Computed values

formula; symmetry; system; functional; remark; result; expt.
Pb2OFCl; Cmme; +2.4% biaxial strain in the (001) plane; MACE-MPA-0 (machine-learned potential); -; volume 23.1 Å³/atom; unstrained Pb2OFCl (Cmme): volume = 20.66 Å³/atom (diffraction)
Cd4MgSe5; I-4m2; -; GGA-PBEsol; -; calculated smallest direct gap 0.807 eV; -
barium monoferrite (Fe2BaS4); I4/m; (001) plane strained biaxially by +0.8%; MACE-MPA-0 (machine-learned potential); -; "energy relative to the unstrained cell 0.626 meV/atom; mean in-plane stress, positive in tension 0.585 GPa"; -
Zn2AuPd4Hf; R-3m; -; PET-MAD-S 1.6 (machine-learned potential); without LO-TO splitting; top optical phonon 162 cm-1; -